Computed values

According to rev-vdW-DF2, 1T-PtTe$_{2}$ has an atomic volume of 26.3 Å3/atom. In experiments on it, the volume is 24.43 Å³/atom (diffraction).
At the DFT (PBEsol) level, WMoO$_{6}$ in Fm$\bar{3}$m (-1.2% equibiaxial strain in (001)) (remark: doubtful: the gap is so narrow that the bands may be inverted) shows an orientationally averaged effective hole mass (harmonic average) of 1.665 m₀.
At the DFT (PBE) level, Au$_{3}$NbSe$_{3}$S in R3m shows a lattice parameter a of 8.514 Å, a lattice parameter c of 10.75 Å, a mass density of 7.033 g/cm3 and an average nearest-neighbor distance ⟨d$_{NN}$⟩ of 2.475 Å.
At the DFT (r2SCAN) level, rock-salt YS shows a D(E) averaged from about 0.2 eV below to about 0.2 eV above E$_{F}$ of 0.445 states/eV per atom, a Fermi-surface average of v$_{F}$ of 8.948 10⁵ m/s, a Hill-averaged shear modulus G$_{H}$ of 47.74 GPa, a Hill Young's modulus E$_{H}$ of 123.6 GPa, an elastic stiffness coefficient c$_{11}$ of 241.0 GPa and an elastic stiffness coefficient c$_{12}$ of 29.54 GPa. As measured, YS (Fm-3m) has a shear modulus of 48.88 GPa (single crystal, isotropic average of ultrasonic single-crystal elastic constants), a Young's modulus of 125.5 GPa (single crystal, isotropic average of ultrasonic single-crystal elastic constants), a C11 of 250 GPa and a C12 of 20 GPa.
At the PET-OMat-S+D3(BJ) (machine-learned potential) level, TiZrS$_{2}$Se$_{2}$ in P3m1 shows an E$_{f}$ of -1.36 eV per atom.
According to PET-OMat-S+D3(BJ) (machine-learned potential), Hf$_{2}$TiSiO$_{8}$ in I$\bar{4}$m2 (+1% equibiaxial strain in (001)) has an E$_{strain}$ of 2.669 meV/atom and a direction-averaged in-plane stress σ$_{ip}$ (positive for tension) of 3.650 GPa.
According to MACE-MPA-0 (machine-learned potential), PdHg2Zn in Pmm2 has a frequency of the lowest Γ-point optical mode (negative values denote imaginary frequencies) of 36.33 cm-1.
According to DFT (PBEsol), HfZr in P-6m2 (+2% biaxial strain in the (0001) plane) has a relative change in the (0001) interplanar spacing of -1.530 %.
According to r2SCAN+rVV10, CdF$_{2}$ in P4$_{2}$/mnm has a calculated E$_{gap}$ of 3.44 eV. As measured, CdF2 (Fm-3m) has a band gap of 7.8 eV (an indirect gap, at an unstated temperature).
At the DFT (LDA) level, bct Sn in I4/mmm (started as Immm) shows a bulk elastic modulus of 56 GPa. When Sn (I4/mmm) is measured, the bulk modulus is 56.65 GPa (body-centered tetragonal, high-pressure phase, extrapolated to zero pressure, diamond anvil XRD).
According to DFT (PBEsol), In$_{4}$Ga$_{4}$Se$_{6}$TeS in Amm2 has a D(E) averaged from about 0.4 eV below to about 0.4 eV above E$_{F}$ of 0.058 states/eV per atom.
According to DFT (PBEsol), Fe$_{4}$Co$_{2}$PtNi in Amm2 (uniaxially strained by -3.6% along [100], zero transverse strain) has an average nearest-neighbor distance ⟨d$_{NN}$⟩ of 2.398 Å, a minimum distance from Co to its nearest neighbors of 2.361 Å and a distance from cobalt to the furthest atom in its first coordination sphere of 2.855 Å.
According to MACE-MPA-0 (machine-learned potential), WTi$_{3}$O$_{8}$ in Cm (-1.6% equibiaxial strain in (001)) has an atomic volume of 12.1 Å3/atom.
At the GW (G0W0@PBE) level, GaAl$_{2}$PAs$_{2}$ in P3m1 shows a calculated E$_{gap}$ of 1.80 eV.
At the DFT (PBE) level, ZnSiN$_{2}$ in P3m1 (+2.25% equibiaxial strain in (0001)) shows a lattice parameter a of 3.142 Å, a lattice parameter c of 5.222 Å, a mass density of 4.519 g/cm3, an average nearest-neighbor distance ⟨d$_{NN}$⟩ of 1.808 Å, a minimum distance from Zn to its nearest neighbors of 1.975 Å and a distance from zinc to the furthest atom in its first coordination sphere of 2.132 Å.
According to DFT (LDA), W$_{2}$MoS$_{9}$ in Cmmm has a D(E) averaged from about 0.4 eV below to about 0.4 eV above E$_{F}$ of 0.625 states/eV per atom.